Computed values

We ran LDA on Co$_6$ZrGe$_6$ (space group No. 191) (+1.6% biaxial (11$\bar{2}$0) strain at constant perpendicular cell length) and found that its mean density of states in a window of roughly ±0.4 eV centred on E$_F$ is 0.767 states/eV per atom, its strain energy is 10.03 meV atom⁻¹ and its average in-plane stress (tensile positive) is 7.734 GPa.
When SrCd2As2 (space group P-3m1) is calculated with r²SCAN, the formation energy per atom is -0.79 eV per atom.
When ZnTiWO6 (space group Cm) (+2% uniaxial strain along [100]) is calculated with AM05, the calculated min. direct gap is 2.672 eV.
When AlB$_7$N$_8$ (space group No. 25) is calculated with GFN1-xTB (tight binding) (remark: doubtful: it relaxed to a cell whose proportions differ from the given one's by over 8%), the average volume per atom is 10.5 A^3/atom.
When Al$_2$GaB$_2$As$_5$ (space group No. 44) (-3% strain along the [100] axis, no transverse cell relaxation) is calculated with mBJ, the direction-averaged hole mass m$_h$ (harmonic mean) is 0.298 mₑ.
We ran GGA-PBEsol on NiTi$_2$ (space group No. 227) (at 4.5 GPa) (remark: doubtful: the average over energy may be far from the value at the Fermi level itself, and can even change the other way) and found that its mean density of states in a window of roughly ±0.4 eV centred on E$_F$ is 1.437 states/eV per atom.
We ran GGA-PBEsol on CaBrCl (space group P2/m) (-2.4% biaxial strain in the (001) plane) (remark: without LO-TO splitting) and found that its highest phonon wavenumber at q = 0 (without LO–TO splitting) is 239 cm⁻¹.
When Ga$_2$ZnPt (space group No. 164) is calculated with GGA-PBE, the lowest zone-center optical phonon frequency (negative if imaginary) is 80.75 cm⁻¹.
When magnesium hydride (space group No. 74) (initialized in the C2/m phase) is calculated with GGA-PBEsol, the average volume per atom is 16.7 A^3/atom. In experiments on MgH2 (P42/mnm), the volume is 10.27 Å³/atom (diffraction).
When chalcopyrite copper gallium diselenide (+0.5% axial strain in the [110] direction) is calculated with HSEsol, the calculated band gap is 1.25 eV. Experimentally, unstrained CuGaSe2 (chalcopyrite, I-42d) has a band gap of 1.68 eV.
We ran GFN1-xTB (tight binding) on Ge$_3$Si (space group No. 156) (+3.6% [1$\bar{1}$00]/[0001] shear strain) (remark: without LO-TO splitting) and found that its highest phonon wavenumber at q = 0 (without LO–TO splitting) is 328 cm⁻¹.
We ran SevenNet-l3i5+D3(BJ) (machine-learned potential) on In$_4$TeSe$_2$S (space group No. 156) and found that its bulk elastic modulus is 29 GPa.
We ran HSE on rubidium hydroxide (space group No. 11) (+1.5% biaxial (010) strain at constant perpendicular cell length) and found that its calculated band gap is 4.87 eV.
When B20 RuGe (biaxially strained by -2% in the (111) plane) is calculated with mBJ (remark: doubtful: the gap is so narrow that the bands may be crossed or inverted), the calculated band gap is 0.14 eV. When unstrained RuGe (B20 cubic, P213) is measured, the band gap is 0.15 eV (ceramic, electrical resistivity).
When Sc2In (space group P63/mmc) is calculated with GGA-PBEsol, the mean density of states in a window of roughly ±0.2 eV centred on E$_F$ is 1.435 states/eV per atom.
When Rb2KNiF6 (space group P-1) is calculated with PBE+U, the average volume per atom is 17.8 A^3/atom.